Calculated properties

Calculations on Zn incorporated on the Mg sublattice (10-fold site) in Mg4AuSn (space group R-3m, No. 166) (substituted fraction x = 1/16) with LDA yield a mean density of states in a window of roughly ±0.4 eV centred on E_F of 0.370 states/eV per atom.
With r2SCAN, we obtain for the (11-20) surface of CsSnBi (space group P63mc) (9.2 Å film) a theoretical VBM–CBM gap of 0.54 eV.
When Ba2Si3O8 (P21/c) is measured, the volume is 15.64 Å³/atom (diffraction). With SevenNet-0+D3(BJ) (machine-learned potential), we obtain for Ba2Si3O8 (dibarium trisilicate) (space group P21/c, No. 14) a volume per atom of 15.9 Å³ per atom.
With LDA, we obtain for a neutral missing Bi atom in Pd3Au4Bi (space group I4/mmm, No. 139) (32-atom cell, chemical potentials of the pure elements) (remark: doubtful: it includes the strain energy of another functional's geometry) a defect formation energy of 2.16 eV.